Computed values

We ran RPBE on indium antimonide (P4/mmm) and found that its N(E) within ~0.2 eV of EF is 0.538 states/eV per atom and its Fermi velocity averaged over the Fermi surface is 9.151 10⁵ m/s.
We ran PBE+U on AgCr3F10 (P63mc) and found that its cell volume per atom is 16 Å³ per atom.
We ran r2SCAN on ZnGeN2 (R-3m) (remark: doubtful: it includes the strain energy of another functional's geometry) and found that its E_f is 0.1 eV/atom.
When NaMoSO (R3m) ((0001) biaxial strain, ε = +1%) is calculated with PET-OMAD-S (machine-learned potential), the cell volume per atom is 14 Å³ per atom.
When CoRu (Pmm2) is calculated with PBE, the net magnetic moment μ is 0.2 μB/atom.
When Rb2MgZnF6 (P4/mmm) is calculated with PBEsol, the calculated band-gap energy is 4.5 eV.
We ran SevenNet-0 (machine-learned potential) on a 2D sheet of PdTaNbS6 (under an in-plane biaxial strain of +1%) and found that its elastic strain energy is 1.829 meV atom⁻¹ and its mean normal membrane stress (tension positive) is 0.853 N/m.
When ScBi3O6 (P-3m1) is calculated with MACE-MPA-0 (machine-learned potential), the cell volume per atom is 17 Å³ per atom.
We ran AM05 on Cd4TeO7 (F-43m) and found that its E_f is -0.8 eV/atom.
When Hg5S3SeTe (R3m) (-3% biaxial strain in the (0001) plane) is calculated with PBE+D3, the elastic strain energy is 11.86 meV atom⁻¹ and the half-trace of the in-plane stress tensor (compression negative) is -2.193 GPa.
We ran rigid-ion Morse (force field) on Ba3TiO5 (I4/mcm) (at p = 16 GPa) and found that its cell volume per atom is 15 Å³ per atom.
When Pb4S3Se (Cmmm) (-1.5% biaxial strain in the (001) plane) is calculated with HSE06, the calculated minimum direct band gap is 0.845 eV.
When B4 magnesium oxide (under uniaxial strain of -0.8% in the [11-20] direction) is calculated with GW (G0W0@PBE), the calculated band-gap energy is 5.7 eV. Measurements on unstrained MgO (Fm-3m) find a band gap of 7.77 eV.
We ran PBE on niobium arsenide (I41md) and found that its incompressibility is 161 GPa. When it is measured, the bulk modulus is 180 GPa (tetragonal, high-pressure XRD).
When Mg2C (Fm-3m) is calculated with GW (G0W0@PBE), the calculated minimum direct band gap is 2.013 eV.
We ran PBE+D3(BJ) on HfZrBr8 (P2) and found that its density ρ is 4.674 g/cm³, its mean NN distance is 2.547 Å, its lattice parameter along the a axis is 6.526 Å, its lattice constant b is 7.804 Å, its c is 6.682 Å and its conventional-cell β is 108.4 °.